Nb2WMo3 in Cmm2 by r2SCAN -> density of states within about 0.2 eV of the Fermi level 0.507 states/eV per atom
TiWSi4 in Amm2, uniaxially strained by -1% along [100] by PBEsol -> density of states within about 0.2 eV of the Fermi level 0.567 states/eV per atom, energy relative to the unstrained cell 0.721 meV/atom, uniaxial stress, positive in tension -1.352 GPa
TaIrCo2 in P4/mmm, +2.25% [110]/[001] shear strain by LDA -> density of states within about 0.2 eV of the Fermi level 0.880 states/eV per atom, mean Fermi velocity 2.937 10⁵ m/s
MgAl2CGe in P3m1, pressure: 3 GPa by PBE -> density of states within about 0.2 eV of the Fermi level 0.191 states/eV per atom
CoRhNiAl3 in P4mm, lattice parameters set to IrRhNiAl3 values by LDA -> density of states within about 0.2 eV of the Fermi level 0.533 states/eV per atom, spin polarisation near the Fermi level 5.22 %, largest spin moment on one atom 0.349 μB
D019 Fe3Sn, collinear AFM, moments changing sign from one (0001) plane to the next by AM05 -> density of states within about 0.2 eV of the Fermi level 0.992 states/eV per atom, largest spin moment on one atom 2.183 μB [experiment: Fe3Sn (P63/mmc): ordered moment = 2.2 μB (for Fe, saturation magnetisation)]
PtRu3 in R-3m by rSCAN -> density of states within about 0.2 eV of the Fermi level 0.965 states/eV per atom, mean Fermi velocity 5.376 10⁵ m/s
Ti2SiN in R-3m, +0.75% biaxial strain in the (11-20) plane by r2SCAN -> density of states within about 0.2 eV of the Fermi level 0.641 states/eV per atom, mean Fermi velocity 4.152 10⁵ m/s, energy relative to the unstrained cell 1.325 meV/atom, mean in-plane stress, positive in tension 2.305 GPa
Ge2Cr2O5 in P-3m1 by PBE+U -> density of states within about 0.2 eV of the Fermi level 0.285 states/eV per atom, spin polarisation near the Fermi level 71.75 %, largest spin moment on one atom 2.660 μB
SrPtAs in P63/mmc, uniaxial strain ∥ [1-100]: -3.6%, transverse dimensions constant by PBE -> density of states within about 0.2 eV of the Fermi level 0.578 states/eV per atom, energy relative to the unstrained cell 16.02 meV/atom, uniaxial stress, positive in tension -6.068 GPa
HfTa2C3 in P-3m1, ε_biax = -3.6% in the (0001) plane, all other strains zero by r2SCAN -> density of states within about 0.2 eV of the Fermi level 0.255 states/eV per atom
Pb7C in Amm2 by PBEsol -> density of states within about 0.2 eV of the Fermi level 0.409 states/eV per atom
ZnPbS2 in P4/nmm, pressure: 2 GPa by LDA -> density of states within about 0.2 eV of the Fermi level 0.222 states/eV per atom
Ga3SbN4 in P-43m by PBEsol -> density of states within about 0.2 eV of the Fermi level 0.275 states/eV per atom
Co3PtSi4 in R3, +2.4% [0001]/[1-100] shear strain by PBE -> density of states within about 0.2 eV of the Fermi level 0.451 states/eV per atom, energy relative to the unstrained cell 1.558 meV/atom, shear stress 1.753 GPa
Se in C2/m by LDA (remark: doubtful) -> density of states within about 0.2 eV of the Fermi level 0.180 states/eV per atom